- trigonal WMoAl10 (P312): r2SCAN length of lattice vector a 4.868 Å, c-axis lattice parameter 8.822 Å
- trigonal Ga4Se3S (P3m1), Ge substitutional on Ga (site 1 of 4), sublattice concentration 1/16: PBE+D3(BJ) length of lattice vector a 3.754 Å, c-axis lattice parameter 15.88 Å, average bond length at the dopant site (4 nearest neighbors) 2.478 Å, atomic volume change ΔΩ/Ω_0 0.580 %
- rhombohedral SnSb2Se2Te2 (R3m), Li substitutional on Sn, sublattice concentration 1/4: r²SCAN+rVV10 length of lattice vector a 4.159 Å, c-axis lattice parameter 41.07 Å, average bond length at the dopant site (3 nearest neighbors) 2.557 Å, atomic volume change ΔΩ/Ω_0 -2.095 %
- tetragonal Li2MnCoAs2 (P-4m2): PBE (remark: doubtful) length of lattice vector a 3.809 Å, c-axis lattice parameter 6.260 Å, volumetric mass density 5.075 g cm⁻³, mean nearest-neighbour (NN) spacing 2.500 Å, minimum atomic pair distance r_min 2.403 Å
- rhombohedral Bi3Se4 (R-3m): PBE+D3(BJ) length of lattice vector a 4.320 Å, c-axis lattice parameter 36.62 Å, volumetric mass density 7.936 g cm⁻³, mean nearest-neighbour (NN) spacing 2.911 Å, mean interlayer distance 12.21 Å [lab value: a = 4.23, c = 40.4 Å (powder XRD)]
- Sn5Ge2Si5 (Pmm2), As substituting for Si (site 4 of 5), 1 in 10: PBEsol length of lattice vector a 4.230 Å, unit-cell parameter b 4.213 Å, c-axis lattice parameter 17.72 Å, average bond length at the dopant site (4 nearest neighbors) 2.590 Å, atomic volume change ΔΩ/Ω_0 0.997 %
- rhombohedral LiAgCl2 (R3m): PBEsol length of lattice vector a 3.989 Å, c-axis lattice parameter 19.77 Å
- rhombohedral Zr3N2 (R-3c): r2SCAN length of lattice vector a 5.650 Å, c-axis lattice parameter 15.71 Å
- tetragonal SnGeO4 (I41md), Sb substitutional on Sn, 16.7% Sb-doped: PBE length of lattice vector a 6.632 Å, c-axis lattice parameter 6.186 Å, average bond length at the dopant site (6 nearest neighbors) 2.040 Å, atomic volume change ΔΩ/Ω_0 1.071 %
- monoclinic HfSn3S8 (C2/m): r²SCAN+D3(BJ) length of lattice vector a 13.41 Å, unit-cell parameter b 3.645 Å, c-axis lattice parameter 12.69 Å, volumetric mass density 4.780 g cm⁻³, mean nearest-neighbour (NN) spacing 2.554 Å, β (conventional cell) 117.6 deg
- hexagonal MoN (P63/mmc), C substitutional on N, sublattice concentration 1/16: PBEsol length of lattice vector a 2.837 Å, c-axis lattice parameter 11.30 Å, average bond length at the dopant site (6 nearest neighbors) 2.150 Å, atomic volume change ΔΩ/Ω_0 0.192 %
- Ti4MoN5 (C2/m): r2SCAN length of lattice vector a 10.01 Å, unit-cell parameter b 2.994 Å, c-axis lattice parameter 7.425 Å
- hexagonal Cu2TeSe (P-6m2): PBE length of lattice vector a 4.052 Å, c-axis lattice parameter 5.363 Å, volumetric mass density 7.265 g cm⁻³, mean nearest-neighbour (NN) spacing 2.640 Å, minimum atomic pair distance r_min 2.583 Å
- monoclinic Ge5Si3 (Cm), P substitutional on Si (site 1 of 3), 8.33% P-doped: r2SCAN length of lattice vector a 14.63 Å, unit-cell parameter b 3.930 Å, c-axis lattice parameter 6.820 Å, average bond length at the dopant site (4 nearest neighbors) 2.417 Å, atomic volume change ΔΩ/Ω_0 0.061 %
- AgIn3 (P63/mmc), Mn substituting for Ag, 1 in 6: PBEsol length of lattice vector a 8.979 Å, c-axis lattice parameter 2.969 Å, average bond length at the dopant site (8 nearest neighbors) 2.854 Å, atomic volume change ΔΩ/Ω_0 -0.470 %
- orthorhombic TiSi3O8 (Immm): PBEsol length of lattice vector a 5.516 Å, unit-cell parameter b 6.027 Å, c-axis lattice parameter 6.135 Å